formula; space group; system; method; remark; highest zone-center phonon [cm⁻¹]; measured
BeHgS2; Cm; -; PBEsol; without LO-TO splitting; 555; -
Zn2In; Cmcm; -; r2SCAN; without LO-TO splitting; 156; -
CaPdCuP2; I-4m2; -; PBEsol; without LO-TO splitting; 442; -
Cu2SiO4; I-42d; -; MACE-MPA-0 (machine-learned potential); without LO-TO splitting; 759; -
AlBiO4; Cmcm; -; PBEsol; without LO-TO splitting; 688; -
Mg4SnGeO8; P3m1; -; r2SCAN; without LO-TO splitting; 781; -
Sr2OTe; P4/nmm; -; MACE-MPA-0 (machine-learned potential); without LO-TO splitting; 367; -
In5NP2As2; R3m; -1.6% biaxial strain in the (0001) plane; MACE-MPA-0 (machine-learned potential); without LO-TO splitting; 510; -
LuAgOS; Cmme; -; r2SCAN; without LO-TO splitting; 547; -
Cu2Si; Fm-3m; on the lattice of Cu2Ge; PBEsol; without LO-TO splitting; 294; -
baddeleyite-type hafnium dioxide; -; -1.2% uniaxial strain along [100]; PBEsol; without LO-TO splitting; 772; unstrained HfO2 (P21/c): highest zone-centre phonon = 773 cm⁻¹ (Raman scattering)
SrCa2F6; P-31m; -; LDA; without LO-TO splitting; 411; -
Na2ScInBr6; R3; -; PET-MAD-S 1.6 (machine-learned potential); without LO-TO splitting; 233; -
2H-tin(IV) sulfide; -; at 4.5 GPa; rev-vdW-DF2; without LO-TO splitting; 335; SnS2 (P-3m1) at ambient pressure: highest zone-centre phonon = 339 cm⁻¹ (single crystal, room-temperature far-infrared reflectivity)
A15 V3Ir; Pm-3n; -1.5% uniaxial strain along [001]; SevenNet-0 (machine-learned potential); without LO-TO splitting; 189; -
chalcopyrite cadmium germanium diphosphide; I-42d; -0.5% biaxial strain in the (001) plane; PBEsol; without LO-TO splitting; 380; -
SiGe; P-6m2; +2.4% shear strain between [0001] and [11-20]; PBEsol; without LO-TO splitting; 460; Si0.5Ge0.5 (diamond-type random alloy, Fd-3m): highest zone-centre phonon = 490 cm⁻¹ (film, 300 K, Raman scattering)
B2NP; P-4m2; +1% biaxial strain in the (001) plane; PBEsol; without LO-TO splitting; 899; -
ordered Cd0.2Hg0.8Se; I-4; -; PET-OMAD-S (machine-learned potential); without LO-TO splitting; 183; -
ordered CdBe2S2.5Se0.5; R3m; -; r2SCAN; without LO-TO splitting; 647; -
Hf2InN; P63/mmc; +1% biaxial strain in the (11-20) plane; PET-MAD-S 1.6 (machine-learned potential); without LO-TO splitting; 526; -
ordered MgGe0.5Si0.5N2; I-4; -; r2SCAN; without LO-TO splitting; 827; -
VPt; Pm-3m; -; BLYP; without LO-TO splitting; 113; -
CsTe; Pbam; -; PBEsol; without LO-TO splitting; 170; -